Calculated properties

compound, symmetry, system, theory, remark, result, expt.
alpha-Sb₂Te₃, -, -, HSEsol, -, computed least direct gap 0.34 eV, -
PbCu2O2, C2/c, -, r²SCAN+D4, -, energy of formation -0.80 eV per atom, -
galena (PbS), Fm-3m, -, r²SCAN0, -, Debye temperature 237 K, "Debye temperature 227 K (cubic, single crystal)"
Zr3Al, Pm-3m, -, RPBE, -, elastic constant C33 142 GPa; elastic constant C44 71.5 GPa; elastic constant C66 71.5 GPa, -
SnAu₂K₂S₄, P1̄, -, RPBE, -, energy of formation -0.73 eV per atom, -
NaCl-type BaS, -, geometry optimized at the r²SCAN+rVV10 level, LC-ωPBE, -, computed least direct gap 8.14 eV, "smallest direct gap 3.94 eV (NaCl structure, 2 K, at X)"
NiO, Fm-3m, -, r²SCAN, -, cohesive energy 4.90 eV per atom, cohesive energy 219 kcal/mol
Ga₃CuK₂Se₆, C2/c, -, r²SCANh, -, computed least direct gap 2.28 eV, -
delta-TaN, -, -, BEEF-vdW, -, energy of formation -0.74 eV per atom, TaN (phase not stated): formation enthalpy -58.2 kcal/mol (298 K)
haydeeite (Cu₃MgO₆H₆Cl₂), -, -, RPBE, -, volume 11.9 Å³ per atom, "volume 10.88 Å³/atom (293 K, diffraction)"
PbMg₂, Fm3̄m, -, BLYP, -, bulk modulus 30 GPa, bulk modulus 38.6 GPa
infinite-layer NiLaO₂, -, -, r²SCAN, in its own antiferromagnetic order, net moment 0.00 μB per atom, -
IrSe₂, Pnma, at the r2SCAN geometry, DD-RSH-CAM, "without spin–orbit coupling, which may invert its bands", computed band gap 0.52 eV, "optical gap 1.0 eV (298 K, approximate)"
NbMn2, P63/mmc, -, "PET-OMATPES (a learned potential that was trained on r²SCAN), at its own relaxed structure and not DFT's", -, volume 14.8 Å³ per atom, -
GdNi, Cmcm, -, rev-vdW-DF2, -, spin moment of Gd 6.97 μB; spin moment of Ni 0.03 μB, "ordered moment 0.11 μB (orthorhombic CrB type, for Ni, 25 K, Ni L2)"
γ-TiAl, P4/mmm, -, PBE, -, net moment 0.00 μB per atom, -